Computed values

1. Ba3 N3 W1 in No. 176, spin-unpolarized: DFT (r2SCAN) ρ_calc 6.16 g/cm³, E_coh 5.01 eV/atom, density of states at the Fermi energy 0.145 per eV per atom
2. MnCoAs in Pnma, (100) surface: DFT (r2SCAN) WF 3.7 eV
3. Be1 Mg1 S2 in No. 122: DFT (r2SCAN) formation energy from the elements -1.4 eV/atom
4. C2H6TeI2 in C2/c: DFT (r2SCAN) formation energy from the elements -0.2 eV/atom
5. Ba3 P6 Si4 in No. 11: hybrid DFT (HSE06) calculated E_gap 1.1 eV
6. Li1 O4 P1 Sr1 in No. 169: a learned potential, Reuss's bound at 300 K, on a structure that the potential relaxed and DFT didn't K_R (300 K, MLIP) 72.2 GPa
7. NaGaO2 in Pna21: DFT (r2SCAN) volume per atom 13 A^3/atom; vs experiment: volume = 13.12 Å³/atom (diffraction)
8. ordered WTe0.5Se1.5 in No. 156: the RPA on the volume (on r²SCAN's orbitals) RPA equilibrium volume 21.79 A^3/atom
9. Al2 Pd1(1 1 1) slab in No. 225: DFT (r2SCAN) WF 4.1 eV
10. O6 W1 Y2 in No. 19: DFT (r2SCAN) volume per atom 13 A^3/atom; vs experiment: volume = 13.01 Å³/atom (diffraction)
11. B2 Fe5 Si1 in No. 140: DFT (r2SCAN) shear modulus G 127 GPa, Young's modulus 316 GPa
12. Li8Sb2Te in I4/mmm: DFT (r2SCAN) formation energy from the elements -0.8 eV/atom
13. In3 O4 in No. 227: derived from r²SCAN and from the RPA on formation and cohesion (on r²SCAN's orbitals) formation energy difference (RPA − DFT) 0.007 eV/atom
14. Cr1 Mg3 O6 in No. 148: DFT (r2SCAN) magnetic moment per atom 0.0 Bohr magnetons per atom
15. Fe5 Si3 Zr1 in No. 123: DFT (r2SCAN) ρ_calc 6.45 g/cm³, decomposition energy (negative if stable) 13 meV atom⁻¹, E_coh 5.18 eV/atom, density of states at the Fermi energy 0.42 per eV per atom
16. chalcopyrite-type ZnSiP2: the relaxation of a second structure type (r²SCAN) ΔE_g (DFT) for the transition to the α-NaFeO2-type phase -1.55 eV, volume difference of the α-NaFeO2-type polymorph relative to the original structure -17.8 %